Calculated properties

HBr phase III (space group Cmc21) (at 1 GPa) was studied in HSE06+D3, where its a-axis length equals 6.146 angstrom, its lattice parameter b equals 5.128 angstrom, its cell parameter along the c axis equals 5.395 angstrom, its density equals 3.161 g/cm³ and its avg. NN distance r_NN equals 1.443 angstrom. Experimentally, HBr (Cmc21) has a = 6.12, b = 5.44, c = 5.614 Å (diffraction, on the paper's own axes). Experimentally, HBr (cubic, Fm-3m) at ambient pressure has a density of 2.78 g/cm³ (100 K).
Within rMS-RPBEl, strontium iridium boride (SrIr2B2) (space group No. 70) is found to have a cell volume per atom of 15.4 A^3/atom. Experiment gives it a volume of 15.19 Å³/atom (diffraction).